Ba2CaWO6 (space group C2/m) by r²SCANh -> mean atomic volume 15 Å^3/atom [observed: Ba2CaWO6 (I4/m): volume 14.76 Å³/atom (diffraction)]
AgIrF₆ (space group R3̄, #148) by r²SCAN+rVV10 -> mean atomic volume 14 Å^3/atom
Mg2NiSi (space group P63/mmc) by PBE -> crystallographic density Dx 3.24 g/cc, signed distance to the hull of all other phases (positive above) 152 meV per atom, E_coh per atom 3.26 eV atom⁻¹, D(EF) 0.56 per eV per atom
Cs₂Tl₅Br₇ (space group R3̄m, #166) by r²SCAN+rVV10 -> mean atomic volume 33 Å^3/atom
RbAuI₂Br (space group C2/m, #12), non-spin-polarized by r²SCAN+rVV10 -> formation enthalpy -0.8 eV atom⁻¹
ThMnCuSi₂ (space group P4₂/mmc, #131) by r2SCAN -> formation enthalpy -0.6 eV atom⁻¹
Li₂Ca₃Si₂B₁₂ (space group I4/mmm, #139) by r2SCAN -> shear elastic modulus 69 GPa, modulus of elasticity in tension 167 GPa
Ag₂PbSnS₄ (space group I222, #23) by r²SCAN+rVV10 -> mean atomic volume 23 Å^3/atom
NaBa₂AgP₂ (space group P6̄m2, #187) by r²SCAN+rVV10 -> mean atomic volume 27 Å^3/atom
SmCl₂F (space group C2/c, #15) by r2SCAN -> crystallographic density Dx 4.56 g/cc, signed distance to the hull of all other phases (positive above) 12 meV per atom
Y3BiThSe5 (space group Cmmm) by r²SCAN+rVV10 -> formation enthalpy -1.6 eV atom⁻¹
NaTl₂Cl₃ (space group I4/mmm, #139) by r²SCAN+rVV10 -> formation enthalpy -1.5 eV atom⁻¹
Lu₂NCl₃ (space group C2/c, #15) by PBE -> formation enthalpy -2.1 eV atom⁻¹
Mg₂Ru₅Sn₃ (space group C2/m, #12), compare: mixture by PBEsol against the same mixture -> ΔE vs. competing-phase mixture (PBEsol) 28 meV per atom
LaSb₃Se₆ (space group Pmc2₁, #26) by HSE06 -> calculated Eg (direct) 1.36 eV
K₂Mo₄O₁₃ (space group P1̄, #2) by DD-r²SCANH with spin-orbit coupling -> offset of the lowest direct gap above the band gap computed with DD-r²SCANH 0.05 eV
CeCu₃Al₆ (space group P6̄m2, #187) by PBE -> crystallographic density Dx 4.87 g/cc, signed distance to the hull of all other phases (positive above) 55 meV per atom, E_coh per atom 3.83 eV atom⁻¹, D(EF) 0.83 per eV per atom
AgPbI₃ (space group P2₁/m, #11) by r²SCAN+rVV10 -> formation enthalpy -0.5 eV atom⁻¹
Hf₃Os₃BeSi₂ (space group P6̄2m, #189), compare: mixture by PBEsol against the same mixture -> ΔE vs. competing-phase mixture (PBEsol) -46 meV per atom
Rb₅Sc₃Mo₂S₁₀ (space group C2/m, #12) by r²SCAN+rVV10 -> calculated energy gap 1.0 eV
Rb2KAu3P2 (space group R-3m) by G₀W₀@r²SCAN -> lowest direct r2SCAN+G0W0 bandgap 2.14 eV, minimum direct gap minus fundamental gap from G0W0 on top of r2SCAN 0.06 eV
LiReF₈ (space group P4/nnc, #126) by HSE06 -> calculated Eg (direct) 3.66 eV
Lu₂CuTiO₆ (space group P2₁/c, #14) by r²SCAN+U -> calculated energy gap 1.0 eV
Ba₂CrNbO₆ (space group R3m, #160) by r2SCAN -> mean atomic volume 14 Å^3/atom